Q: What does MACE-MPA-0 (machine-learned potential) give for Sr3GeTe [P3m1] (remark: without LO-TO splitting)?
A: The maximum zone-center phonon frequency (no LO-TO splitting) is 188 cm-1.

Task: estimate the PBE+D3(BJ) result for Hf2ZrS6 [R-3].
Answer: me* 0.57 m_e

Q: What does SevenNet-0 (machine-learned potential) give for tetragonal K1 La1 O4 Ru1 [I4mm] ((001)-plane biaxial strain: +4.5%)?
A: The E_strained − E_unstrained is 21.46 meV per atom and the average in-plane stress (tensile positive) is 4.747 GPa.

Q: What does DFT (LDA) give for cubic CuCr₂O₄ (remark: doubtful)?
A: The N(E) within ~0.4 eV of EF is 0.529 states/eV per atom and the near-EF spin polarization is 97.57 %.

Q: What does DFT-PBEsol give for rhombohedral Ca1 Ce1 Fe2 O6 [R32] (4 GPa) (remark: doubtful)?
A: The N(E) within ~0.2 eV of EF is 0.824 states/eV per atom and the near-EF spin polarization is -66.95 %.

Q: What does PBE+D3(BJ) give for trigonal Al2 Hf1 O6 Zn1 [P3̄m1]?
A: The harmonic average of the effective mass of holes over crystal directions is 1.657 m_e.

Q: What does LAK give for monoclinic N5 Nb2 Ta2 V1 [C2/m] (9 GPa)?
A: The N(E) within ~0.2 eV of EF is 0.422 states/eV per atom.

Task: estimate the DFT-PBE result for sinoite (Si₂N₂O) ((010)-plane biaxial strain: +3%).
Answer: cell parameter a 9.235 Å, b-axis length 5.466 Å, c-axis length 5.045 Å, density 2.613 g/cm³, mean distance to the closest neighbouring atom 1.697 Å and minimum first-shell distance around O 1.658 Å
As measured, Si2N2O (Cmc21) has a = 8.843, b = 5.473, c = 4.835 Å (on the paper's own axes). As measured, unstrained Si2N2O (orthorhombic, Cmc21) has a density of 2.81 g/cm³ (theoretical (full) density).

Q: What does DFT-PBEsol give for m-HfO₂ ((001)-plane biaxial strain: -0.75%) (remark: doubtful)?
A: The harmonic average of the effective mass of holes over crystal directions is 2.776 m_e.

Q: What does DFT (r2SCAN) give for cubic Mg1 O4 Sc2 [Fd3̄m]?
A: The me* is 0.90 m_e.

Task: estimate the r2SCAN+D3(BJ)-ATM+SOC result for monoclinic Cl4 Cu1 Sb1 [P2/m] (remark: doubtful: it includes the strain energy of another functional's geometry).
Answer: enthalpy of formation -0.78 eV atom⁻¹

Q: What does DFT-PBE give for hexagonal Cl1 Li1 N1 Nb1 [P6̄m2]?
A: The N(E) within ~0.2 eV of EF is 0.537 states/eV per atom.

Q: What does PBE+U give for rhombohedral Cr4 O8 Pb1 [R3̄m]?
A: The total magnetic moment per atom is 0.77 μ_B/atom.

Task: estimate the GW (G₀W₀@PBE) result for rutile-type ZrO₂ ((001)-plane biaxial strain: -2.25%).
Answer: calculated E_gap 5.20 eV
Experiment gives unstrained ZrO2 (phase not stated) a band gap of 5.8 eV (indirect).

Task: estimate the DFT (LDA) result for MnP-type NiSi.
Answer: N(E) within ~0.2 eV of EF 0.252 states/eV per atom

Q: What does SevenNet-0 (machine-learned potential) give for monoclinic O1 Pb6 S5 [C2/m]?
A: The shear modulus (VRH average) is 17.28 GPa and the VRH-averaged elastic modulus E is 45.06 GPa.